Calculated properties

## UCo$_2$B$_2$ in I4/mmm
r2SCAN meta-GGA results
V/N: 11.5 Å³ per atom

## K$_2$Nb$_2$WO$_9$ in P3m1
r2SCAN meta-GGA results
V/N: 13.3 Å³ per atom

## boron nitride in P$\bar{6}$m2
r2SCAN meta-GGA results
V/N: 10.2 Å³ per atom
measured: BN (F-43m): volume = 5.91 Å³/atom (diffraction)

## ZnB2S4 in No. 82
r2SCAN meta-GGA results
V/N: 15.7 Å³ per atom

## PtHf$_2$N$_2$Br$_4$ in C2/m
r2SCAN+rVV10 results
V/N: 23.1 Å³ per atom

## ZrTi$_4$C$_2$N$_3$ in R$\bar{3}$m
DFT (PBEsol) results
V/N: 10.1 Å³ per atom

## CsAu3 in P6/mmm
DFT (PBE) results
V/N: 34.5 Å³ per atom

## Li$_3$B$_7$O$_{12}$ in P$\bar{1}$
r2SCAN meta-GGA results
V/N: 9.4 Å³ per atom
measured: volume = 9.35 Å³/atom (diffraction)